First-principles data

PdAg2(100) surface (C2/m), 9.2 Å thick film
functional: EAM (force field)
surface energy: 1.07 J/m2

fluorite-type PtGa2 (Fm-3m), Pb_Pt center, 1 of 8 replaced
functional: WC
density of states within about 0.4 eV of the Fermi level: 0.373 states/eV per atom

InTl2GaSe4 (P2/m), (110) surface, 10.2 Å film
functional: PBEsol
surface energy: 0.27 J/m2

paraelectric LN
functional: RPBE
mean electron effective mass: 0.58 m_e

HfTi2N3 (I4/mmm), (110) surface, 4.4 Å film
functional: PBE
mean distance to the nearest neighbour: 2.089 Å
distance between the film's outermost nuclei: 2.323 Å
shortest distance between two atoms: 2.076 Å

monoclinic sodium hydroxide
functional: HSE06@PBE
calculated band gap: 4.88 eV

PtCu4(10-11) surface (R-3m), 4.5 Å thick film
functional: revPBE
calculated band gap: 0.00 eV

Ga3AlO6 (Cm), neutral V_O center (site 3 of 6), 40 atoms/cell
functional: HSE06@PBE
calculated widest gap near the Fermi level: 2.892 eV
calculated gap between filled and empty levels: 2.892 eV
experiment: Al0.5Ga1.5O3 (alloy, monoclinic beta, C2/m): band gap = 5.15 eV (film, XPS energy loss onset)

Cs2Y2Hg2Se5S (Amm2)
functional: MS2
remark: doubtful: it includes the strain energy of another functional's geometry
formation energy: -1.38 eV/atom

zirconium(IV) sulfide (ZrS2) (P21/c), (001) facet, 12.4 Å thick film
functional: PBE
remark: doubtful: it includes the strain energy of another functional's geometry
surface energy: 0.81 J/m2

skippenite (Bi2Se2Te) (R-3m), ultrathin sheet, 1-layer-thick film
functional: PBE+D3(BJ)
electron affinity: 4.70 eV

tetragonal zirconium oxide(100) surface, 10.8 Å thick film
functional: r2SCAN
ionization energy: 6.09 eV

CoAl6(010) surface (Immm), 3.8 Å thick film
functional: PBE
work function: 4.20 eV

ZrMoN2 (P-6m2), (11-20) surface, 5.5 Å film
functional: PBE
density of states within about 0.2 eV of the Fermi level: 0.272 states/eV per atom

Al5P3As2 (R3m), (11-20) surface, 5.9 Å film
functional: PBE
electron affinity: 5.08 eV

tetragonal hafnium dioxide(100) surface, 8.9 Å thick film
functional: r2SCAN
mean distance to the nearest neighbour: 2.043 Å
distance between the film's outermost nuclei: 7.259 Å